| Compound | Symmetry | Case | Method | Remark | Result | experimental value |
|---|---|---|---|---|---|---|
| Cd2RbCsSbP | #164 | - | PET-OMat-S (machine-learned potential) | - | C44 9.23 GPa; Poisson's ratio (Voigt–Reuss–Hill average) 0.234; polycrystalline longitudinal elastic wave velocity v_l 3.021 km s⁻¹; aggregate shear-wave velocity V_S 1.780 km s⁻¹; elastic-constant Debye temperature T_D 176.3 K | - |
| Cr4VSe8 (chromium vanadium selenide) | #164 | - | SevenNet-l3i5 (machine-learned potential) | - | C44 30.25 GPa; Poisson's ratio (Voigt–Reuss–Hill average) 0.254; polycrystalline longitudinal elastic wave velocity v_l 3.823 km s⁻¹; aggregate shear-wave velocity V_S 2.195 km s⁻¹; elastic-constant Debye temperature T_D 264.7 K | - |
| AgSbSe2 | #166 | - | PET-OMat-S (machine-learned potential) | - | C44 19.50 GPa; Poisson's ratio (Voigt–Reuss–Hill average) 0.351; polycrystalline longitudinal elastic wave velocity v_l 3.512 km s⁻¹; aggregate shear-wave velocity V_S 1.684 km s⁻¹; elastic-constant Debye temperature T_D 195.0 K | AgSbSe2 (Fm-3m): Debye temperature 175 K |
| Fe4CoPdMn2 intermetallic | #139 | - | PET-OMat-S (machine-learned potential) | - | C44 127.4 GPa; Poisson's ratio (Voigt–Reuss–Hill average) 0.191; polycrystalline longitudinal elastic wave velocity v_l 4.907 km s⁻¹; aggregate shear-wave velocity V_S 3.032 km s⁻¹; elastic-constant Debye temperature T_D 438.0 K | - |
| SrMgAuSi2 | I-4m2 | - | MACE-MPA-0 (machine-learned potential) | - | C44 47.80 GPa; Poisson's ratio (Voigt–Reuss–Hill average) 0.239; polycrystalline longitudinal elastic wave velocity v_l 4.609 km s⁻¹; aggregate shear-wave velocity V_S 2.698 km s⁻¹; elastic-constant Debye temperature T_D 324.1 K | - |
| Nb2GaAl3 intermetallic | #166 | - | BEEF-vdW | - | C44 87.82 GPa; Poisson's ratio (Voigt–Reuss–Hill average) 0.243; polycrystalline longitudinal elastic wave velocity v_l 6.614 km s⁻¹; aggregate shear-wave velocity V_S 3.851 km s⁻¹; elastic-constant Debye temperature T_D 506.4 K | - |
| In4PSb3 | #160 | - | PET-OMat-S (machine-learned potential) | - | C44 15.91 GPa; Poisson's ratio (Voigt–Reuss–Hill average) 0.294; empirical Vickers hardness estimate 2.883 GPa; polycrystalline longitudinal elastic wave velocity v_l 3.536 km s⁻¹; aggregate shear-wave velocity V_S 1.910 km s⁻¹; elastic-constant Debye temperature T_D 196.1 K | - |
| TaMoSi2 | R-3m | - | PET-MAD-S 1.6 (machine-learned potential) | - | C44 117.7 GPa; Poisson's ratio (Voigt–Reuss–Hill average) 0.328; polycrystalline longitudinal elastic wave velocity v_l 5.332 km s⁻¹; aggregate shear-wave velocity V_S 2.695 km s⁻¹; elastic-constant Debye temperature T_D 355.8 K | - |
| ZnSc2SnO6 (zinc scandium tin oxide) | #146 | - | MACE-MPA-0 (machine-learned potential) | - | C44 52.99 GPa; Poisson's ratio (Voigt–Reuss–Hill average) 0.316; polycrystalline longitudinal elastic wave velocity v_l 6.598 km s⁻¹; aggregate shear-wave velocity V_S 3.420 km s⁻¹; elastic-constant Debye temperature T_D 497.6 K | - |
| Cu8Sn intermetallic | #139 | - | PET-OMat-S (machine-learned potential) | - | C44 60.93 GPa; Poisson's ratio (Voigt–Reuss–Hill average) 0.359; polycrystalline longitudinal elastic wave velocity v_l 4.465 km s⁻¹; aggregate shear-wave velocity V_S 2.091 km s⁻¹; elastic-constant Debye temperature T_D 298.2 K | - |
| NbMnAl intermetallic | #194 | - | DFT (PBEsol) | - | C44 45.21 GPa; Poisson's ratio (Voigt–Reuss–Hill average) 0.317; polycrystalline longitudinal elastic wave velocity v_l 5.963 km s⁻¹; aggregate shear-wave velocity V_S 3.089 km s⁻¹; elastic-constant Debye temperature T_D 420.6 K | - |
| AgSbSn | #166 | - | PET-OMat-S (machine-learned potential) | doubtful: it relaxed to a cell whose proportions differ from the given one's by over 8% | C44 14.01 GPa; Poisson's ratio (Voigt–Reuss–Hill average) 0.432; polycrystalline longitudinal elastic wave velocity v_l 2.986 km s⁻¹; aggregate shear-wave velocity V_S 1.032 km s⁻¹; elastic-constant Debye temperature T_D 116.8 K | - |
| LaCo2Zn2 intermetallic | #139 | on the lattice of LaPt2Zn2 | DFT (r2SCAN) | - | C44 -2.60 GPa; highest spin magnetic moment among all atomic sites 1.774 μB | - |
| AgInTe2 | I-42d | - | PET-OMat-S (machine-learned potential) | - | C44 17.67 GPa; Poisson's ratio (Voigt–Reuss–Hill average) 0.345; polycrystalline longitudinal elastic wave velocity v_l 3.033 km s⁻¹; aggregate shear-wave velocity V_S 1.476 km s⁻¹; elastic-constant Debye temperature T_D 150.9 K | longitudinal speed of sound 3.125 km/s (polycrystal, 295 K, ultrasonic pulse-echo), transverse speed of sound 1.504 km/s (polycrystal, 295 K, ultrasonic pulse-echo), Debye temperature 156 K (calorimetric, low-temperature heat capacity) |
| B3Al5As3Bi5 | R3m | - | PET-MAD-S 1.6 (machine-learned potential) | - | C44 32.01 GPa; Poisson's ratio (Voigt–Reuss–Hill average) 0.259; polycrystalline longitudinal elastic wave velocity v_l 4.121 km s⁻¹; aggregate shear-wave velocity V_S 2.349 km s⁻¹; elastic-constant Debye temperature T_D 267.8 K | - |
| HgS (mercury sulfide) | #160 | - | DFT (r2SCAN) | - | C44 12.32 GPa; Poisson's ratio (Voigt–Reuss–Hill average) 0.385; polycrystalline longitudinal elastic wave velocity v_l 3.237 km s⁻¹; aggregate shear-wave velocity V_S 1.400 km s⁻¹; elastic-constant Debye temperature T_D 158.8 K | HgS (cinnabar, P3121): longitudinal speed of sound 2.4 km/s, transverse speed of sound 1.27 km/s; HgS (phase not stated): Debye temperature 152 K (calorimetric, extrapolated to 0 K) |